Calculated properties

NiCo2Se4 [Fd-3m, cubic]
functional: PET-OMat-S (machine-learned potential)
cell volume per atom: 17.2 Å^3/atom

Ba2SnPbO6 [P4/mmm], P4/mmm order with 67% unlike pairs
functional: DFT (PBE)
E − E(Fm-3m ordering): 3.405 meV per atom

fcc Pt
functional: DFT (PBE)
cell volume per atom: 15.7 Å^3/atom
expt.: volume = 15.08 Å³/atom (diffraction)

L12 MnNi3
functional: DFT-LDA
DOS within ~0.2 eV of EF: 1.274 states/eV per atom
average electron speed at the Fermi level: 2.192 10⁵ m/s
DOS spin polarization near EF: 13.42 %
largest atomic spin magnetic moment: 2.949 μB
expt.: ordered moment = 3.2 μB (for Mn, ordered alloy)